formula & symmetry & case & functional & remark & result & measured \\
\hline
beta-Al$_2$TiO$_5$ & - & under uniaxial strain of +2% in the [001] direction & DD-r2SCANH & - & calculated min. direct gap 5.986 eV & - \\
Hf$_4$Pd$_4$BiSb$_3$ & Fmm2 & - & r2SCAN+D3(BJ) & - & density of states N(E) averaged over approximately E$_F$ ± 0.4 eV 0.619 states/eV per atom & - \\
MnGa4 & Im-3m & - & PBEsol & not the ground state & a-axis length 5.511 Å; ρ 6.622 g cm⁻³; mean distance to the closest neighbouring atom 2.387 Å; minimum distance from Mn to its nearest neighbors 2.387 Å; distance from Mn to its farthest first-shell neighbor 2.387 Å & a = 5.596 Å (cubic PtHg4 type, 300 K, powder X-ray diffraction) \\
AlSCl & R3m & - & PET-MAD-S 1.6+D3(BJ) (machine-learned potential) & - & polycrystalline shear modulus in the Voigt-Reuss-Hill approximation 15.89 GPa; VRH Young's modulus 40.23 GPa; C11 93.03 GPa; C12 27.18 GPa; C13 6.75 GPa; C33 32.41 GPa & - \\
BaPd2Al5 & Immm & - & mBEEF & doubtful: it includes the strain energy of another functional's geometry & formation energy per atom -0.7 eV/atom & - \\
MgZr$_2$Pt$_9$ & P4/mmm & - & HISS & - & V/N 16 Å3/atom & - \\
Ba1 Fe1 O6 Sc1 Sr1 & No. 216 & - & PBEsol & not the ground state & lowest zone-center optical phonon frequency (negative if imaginary) 86.90 cm-1 & - \\
K2MnF4 & Fmmm & on the lattice of Rb2MnF4 & PBEsol & - & mean distance to the closest neighbouring atom 2.303 Å; K-site bond length averaged over the 9 nearest neighbours 2.925 Å & - \\